Task: estimate the r2SCAN result for TiRuV2N4 (P3m1).
Answer: formation energy -0.91 eV per atom

Q: What does PET-MAD-S 1.6 (machine-learned potential) give for zincblende MgSe ([001], [110] shear strain component = +1.2%)?
A: The energy relative to the unstrained cell is 0.358 meV/atom and the shear stress is 0.334 GPa.

Q: What does PET-OMat-S (machine-learned potential) give for HfRuCu4 (F-43m) (remark: without LO-TO splitting)?
A: The highest zone-center phonon is 355 cm⁻¹.

Q: What does PBEsol give for GaNbO4 (P2/c)?
A: The volume is 10.6 Å³ per atom.
When GaNbO4 (C2) is measured, the volume is 12.59 Å³/atom (diffraction).

Task: estimate the r2SCAN+D3(BJ) result for HfZr2SSe5 (Cm).
Answer: hole mass (harmonic mean over directions) 0.586 m_e, highest zone-centre vibration of the computed cell 296.3 cm⁻¹ and energy of mixing from Zr3SSe5 and Hf3SSe5 in the P31m structure 0.377 meV/atom

Q: What does r2SCAN+D3(BJ) give for Nb2CSeTe (Cm)?
A: The density of states within about 0.4 eV of the Fermi level is 0.236 states/eV per atom and the highest zone-centre vibration of the computed cell is 593.0 cm⁻¹.

Task: estimate the HSE12 result for ScPd2 (Fddd).
Answer: density of states within about 0.2 eV of the Fermi level 0.330 states/eV per atom

Q: What does r2SCAN give for LaAg2Al2 (I4/mmm) (+3% strain along the [110] axis, no transverse cell relaxation)?
A: The lowest optical phonon at the zone centre (negative if imaginary) is 52.17 cm⁻¹.

Task: estimate the HSE06 result for LiBiS2 (R-3m) (-1.5% biaxial strain in the (0001) plane).
Answer: calculated smallest direct gap 2.114 eV

Q: What does MS-PBEl give for HfNbRuZn (I4/mmm)?
A: The formation energy is -0.27 eV per atom.

Q: What does HSE06 give for Ag3As11 (Cm) (remark: without LO-TO splitting)?
A: The highest zone-center phonon is 282 cm⁻¹.

Q: What does r2SCAN give for Ta4TiVN6 (P-6)?
A: The resistivity from phonons at 300 K (in the basal plane) is 25.98 μΩ cm, the resistivity from phonons at 300 K (along c) is 21.57 μΩ cm, the electron-phonon coupling constant λ is 0.275 and the electrons' mean free path at 300 K is 12.47 nm.

Task: estimate the HSE03 result for CaPtGeSi2 (I4mm).
Answer: calculated band gap 0.00 eV

Task: estimate the CHGNet 0.3.0 (machine-learned potential) result for Rb2CsKAg4S4 (C2/m) (biaxially strained by -1% in the (100) plane).
Answer: lowest optical phonon at the zone centre (negative if imaginary) 25.99 cm⁻¹

Q: What does TM give for SrCaNI (P-3m1)?
A: The electron effective mass is 0.71 electron masses.

Q: What does PBEsol give for MgHgZn2S4 (P3m1) (remark: doubtful)?
A: The mean electronic relative permittivity is 6.300, the mean lattice thermal conductivity at 300 K is 3.642 W/(m K), the lattice thermal conductivity across the c axis at 300 K is 4.778 W/(m K), the mean lattice thermal conductivity at 300 K with a single isotope of each element is 3.746 W/(m K) and the long-wavelength refractive index (mean over directions) is 2.510.